DFT results

* In<sub>4</sub>NAs<sub>2</sub>P (P3m1, #156): DFT (PBEsol) (remark: without LO-TO splitting) highest zone-center phonon frequency 495 cm⁻¹
* NiAs-type BaO (P6<sub>3</sub>/mmc, #194): WC (remark: without LO-TO splitting) highest zone-center phonon frequency 429 cm⁻¹ [measured: BaO (Fm-3m): highest zone-centre phonon = 146 cm⁻¹ (infrared TO mode)]